Calculated properties

With r²SCAN, we obtain for L10 PtNi a density of states within about 0.4 eV of the Fermi level of 1.040 states/eV per atom, a spin polarisation near the Fermi level of -56.19 % and a largest spin moment on one atom of 0.889 μB. Experiment gives Ni0.5Pt0.5 (alloy, Fm-3m) an ordered moment of 0.28 μB (for Ni, magnetic diffuse neutron scattering).
With SOGGA, we obtain for Pt2SrGe in No. 166 a calculated band gap of 0.00 eV.
With HSE06, we obtain for Sn2Ir2SeS in No. 2 (4:4 superlattice) a calculated band gap of 1.08 eV.
With GGA-PBEsol, we obtain for PdNiCo8 in No. 47 (1:1 superlattice) a density of states within about 0.4 eV of the Fermi level of 1.106 states/eV per atom, a spin polarisation near the Fermi level of -63.35 % and a largest spin moment on one atom of 1.704 μB.
Calculations on Al6N3P2As in No. 6 with GGA-PBEsol yield a volume of 14.9 Å³/atom.
Calculations on B19 WIr in Pmma with GGA-PBEsol yield a volume of 14.7 Å³/atom. Experiment gives it a volume of 14.78 Å³/atom (diffraction).
With r2SCAN+D3(BJ), we obtain for a free-standing 2D crystal of NiO2 (parallel bilayer, O-on-Ni stacking) a calculated band gap of 1.54 eV.
With r2SCAN+SOC, we obtain for Hf2OsIn3 in P63/mmc a volume of 19.8 Å³/atom.
Calculations on RhRuHf2 in No. 123 (4:4 superlattice) with GGA-PBEsol yield an energy of formation of -0.80 eV/atom.
With HSE06, we obtain for PtCoMg4Ba2 in No. 38 (1:1 superlattice) (remark: doubtful: it includes the strain energy of another functional's geometry) an energy of formation of -0.28 eV/atom.
With r²SCAN, we obtain for InAu2Ba2 in No. 71 a volume of 30.9 Å³/atom.
With GGA-PBEsol, we obtain for pyrite-type IrO2 an energy of formation of -0.82 eV/atom. In the lab, IrO2 (P42/mnm) shows a formation enthalpy of -58 kcal/mol (298 K).